First-principles data

Q: What does PET-OMAD-S (machine-learned potential) give for hexagonal diamond Si in P63/mmc (+1% biaxial strain in the (11-20) plane)?
A: The average volume per atom is 20.3 Å³ per atom.
When unstrained Si (Fd-3m) is measured, the volume is 20.02 Å³/atom (diffraction).

Task: estimate the PBEsol result for CoCuSn₈ in C222.
Answer: elastic Debye temperature θ_D 224.0 K

Q: What does HSE06 give for Li3Lu2ScPt3Ge3 in Imm2?
A: The calculated minimum direct band gap is 1.251 eV.

Task: estimate the r2SCAN result for L12 Au3Ni in Pm-3m.
Answer: lowest zone-centre optic mode frequency (negative when imaginary) 84.07 1/cm, electron-phonon coupling parameter 0.167 and 300 K electron mean free path 17.88 nm

Q: What does r2SCAN give for Ti₃Ir₂Pt in P4/mmm (+1.2% equibiaxial strain in (001)) (remark: doubtful)?
A: The E_strain is 4.985 meV/atom.

Task: estimate the PBEsol result for SnSi5C6 in P3m1.
Answer: single-crystal elastic constant C33 502.4 GPa, single-crystal elastic constant C44 127.9 GPa, Poisson's ratio from the Hill-averaged bulk and shear moduli 0.192, Vickers hardness H_V from an empirical formula 23.61 GPa, longitudinal sound speed in the polycrystalline material 10.02 km s⁻¹ and aggregate shear-wave velocity V_S 6.187 km s⁻¹

Q: What does PBEsol give for PdP₂O₆ in Pmna?
A: The lowest zone-centre optic mode frequency (negative when imaginary) is 42.77 1/cm.

Task: estimate the r2SCAN+SOC result for ZrGa₂Al₃ in P4̄m2.
Answer: ΔE_f -0.28 eV atom⁻¹

Task: estimate the HSE06 result for TiAuIn in P63/mmc.
Answer: single-crystal elastic constant C33 208.6 GPa, single-crystal elastic constant C44 35.04 GPa, Poisson's ratio from the Hill-averaged bulk and shear moduli 0.333, longitudinal sound speed in the polycrystalline material 4.200 km s⁻¹, aggregate shear-wave velocity V_S 2.103 km s⁻¹ and elastic Debye temperature θ_D 266.0 K

Task: estimate the r2SCAN result for NiBi2 in C2/m (+0.8% uniaxial strain along [001]).
Answer: density of states within about 0.2 eV of the Fermi energy 0.459 states/eV per atom, E_strain 0.211 meV/atom and σ (uniaxial, tension positive) 0.428 GPa

Task: estimate the r2SCAN result for NiPdAu₂In₈ in I4/mmm.
Answer: ΔE_f -0.33 eV atom⁻¹

Q: What does r2SCAN give for InGa₃S₄Te₂ in Cm?
A: The mass density is 4.258 g cm⁻³, the average nearest-neighbour interatomic distance is 2.375 Å, the lattice constant a is 12.51 Å, the cell parameter along the b axis is 7.163 Å, the cell parameter along the c axis is 7.397 Å and the angle between the a and c axes of the conventional cell is 123.7 °.

Task: estimate the HSE06 result for HfCrSi₂C₄ in P3m1 (constrained to the HfTaSi₂C₄ lattice) (remark: without LO-TO splitting).
Answer: maximum zone-center phonon frequency (no LO-TO splitting) 772 1/cm

Task: estimate the r2SCAN+D3(BJ) result for HfTi₂In₃ in P3̄m1.
Answer: ΔE_f -0.11 eV atom⁻¹

Task: estimate the r2SCAN result for Ni₇Cu in Fm3̄m (remark: without LO-TO splitting).
Answer: maximum zone-center phonon frequency (no LO-TO splitting) 307 1/cm

Q: What does PBEsol give for FePtF₆ in R3̄?
A: The aggregate shear-wave velocity V_S is 1.990 km s⁻¹ and the elastic Debye temperature θ_D is 277.9 K.